1. BaNbSbO6 (#8): G0W0+BSE lowest direct exciton binding energy 1.333 eV, first bright exciton energy EX 3.820 eV, refractive index n at 589 nm with electron-hole interaction 1.984
2. Ca4PI5 (C2/m): DFT-HSE06 calculated lowest direct band-gap energy E_dir 3.059 eV, hole conductivity effective mass (directional harmonic mean) 0.854 m_0, Hill-averaged shear modulus GH 11.92 GPa, aggregate Young's modulus Y (VRH) 29.25 GPa, νH 0.226, polycrystalline P-wave velocity 2.997 km s⁻¹
3. BeO2 (beryllium peroxide) (#205), -1% equibiaxial strain in (001): r²SCAN+D3(BJ)-ATM (remark: without LO-TO splitting) highest phonon wavenumber at q = 0 (without LO–TO splitting) 980 1/cm
4. ordered ZnS0.5Se0.25Te0.25 (#121): Stillinger-Weber (force field) average volume per atom 22.8 A^3/atom
5. LaBiV2O8 (#119): DFT-r2SCAN Γ-point frequency of the computational cell's topmost phonon branch 887.4 1/cm, energy of mixing ΔE_mix (reference states: BiVO4 and LaVO4, both in space group I41/amd) 5.835 meV atom⁻¹
6. Pd2CuSn4 (#166): DFT-PBEsol formation enthalpy -0.35 eV per atom
7. Y5Si2O12 (#12): WC (remark: doubtful: it includes the strain energy of another functional's geometry) formation enthalpy -3.39 eV per atom
8. LiLa2CuO2S2 (#115): DFT-PBEsol incompressibility 82 GPa
9. Au3InSnBi (R3): DFT-r2SCAN cell parameter a 6.583 Å, unit cell dimension c 11.20 Å, calculated density 12.25 g/cm³, mean nearest-neighbour distance 2.867 Å
10. TiAl3-type VPt3, -0.75% strain applied along the [110] axis: DFT-HSE06 average volume per atom 14.8 A^3/atom; vs observed: unstrained VPt3 (I4/mmm): volume = 14.36 Å³/atom (diffraction)
11. MgNa2SiSe4 (#121): PET-OMAD-S (machine-learned potential) formation enthalpy -0.86 eV per atom
12. Y2ZrC3 (#12): BEEF-vdW DOS near EF (about ±0.4 eV) 0.648 states/eV per atom
13. Zn3PdCu4 (#229): SOGGA (remark: doubtful: the cell and its end members may not have kept one structure) energy of mixing ΔE_mix (reference states: PdCu and ZnCu, both in space group Pm-3m) -36.75 meV atom⁻¹
14. Ag2PbCdCl6 (#146): DFT-HSE06 calculated lowest direct band-gap energy E_dir 4.292 eV
15. Al5P3Sb2 (R3m), -4.5% biaxial strain in the (10-10) plane: PET-OMat-S (machine-learned potential) total energy per atom referenced to zero strain 40.28 meV atom⁻¹, mean in-plane normal stress in the tension-positive convention -5.975 GPa
16. Rh2CuAl3 (#123): HSEsol average volume per atom 12.9 A^3/atom
17. Al3NAs2 (Imm2): DFT-r2SCAN calculated density 3.810 g/cm³, mean nearest-neighbour distance 2.098 Å, cell parameter a 3.694 Å, unit cell dimension b 11.22 Å, unit cell dimension c 5.148 Å, average distance from the Al site to its first coordination shell 1.989 Å
18. CsMg4PAs2 (P4/mmm), at 4.5 GPa: DFT-HSE06 (remark: without LO-TO splitting) highest phonon wavenumber at q = 0 (without LO–TO splitting) 346 1/cm
19. CeSn3O8 (#221): MACE-MPA-0 (machine-learned potential) (remark: doubtful: the cell is unstable against strain in DFT) incompressibility 170 GPa
20. VCrB (#46): PET-OMat-S (machine-learned potential) Γ-point frequency of the computational cell's topmost phonon branch 619.9 1/cm
21. ordered K2NaP0.5As0.5 (#187), fixed K4Na2PSb cell: HISS calculated lowest direct band-gap energy E_dir 0.914 eV
22. HfV3C4 (Pm-3m): DFT-HSE06 lowest ω_opt(Γ) (< 0 if imaginary) 184.2 1/cm
23. HgZn2SSe2 (#44): r²SCAN+D4+SOC average volume per atom 23.3 A^3/atom
24. CsCoS2 (#71), -2.4% strain applied along the [001] axis: MACE-MPA-0 (machine-learned potential) (remark: doubtful: it relaxed to a cell whose proportions differ from the given one's by over 8%; without LO-TO splitting) highest phonon wavenumber at q = 0 (without LO–TO splitting) 313 1/cm
25. ordered GaTe0.75Se0.25 (#156), under +0.75% shear between [0001] and [11-20]: HSE06+D3 mean nearest-neighbour distance 2.531 Å, shortest Se–neighbor distance in the first coordination shell 2.536 Å, maximum first-shell bond length around selenium 2.536 Å
26. kesterite Ag2ZnSiS4, -0.8% strain applied along the [110] axis: DFT-r2SCAN total energy per atom referenced to zero strain 0.260 meV atom⁻¹, tension-positive uniaxial stress -0.502 GPa
27. Sc2InBN4 (#6): SOGGA (remark: doubtful) ⟨ε∞⟩ 7.973, n∞ (orientational average) 2.824
28. BaMg2SeS2 (#71): DFT (LDA) CBM effective mass 0.37 m_0
29. TiSiO4 (titanium orthosilicate) (#65): DFT-r2SCAN (remark: without LO-TO splitting) highest phonon wavenumber at q = 0 (without LO–TO splitting) 874 1/cm
30. BAlNAs (#160): BEEF-vdW DOS near EF (about ±0.2 eV) 0.167 states/eV per atom
31. trirutile zinc tantalate, -3% strain applied along the [001] axis: MACE-MPA-0 (machine-learned potential) total energy per atom referenced to zero strain 9.967 meV atom⁻¹, tension-positive uniaxial stress -9.069 GPa
32. Mo2Rh (Fd-3m): SevenNet-l3i5 (machine-learned potential) (remark: without LO-TO splitting) highest phonon wavenumber at q = 0 (without LO–TO splitting) 359 1/cm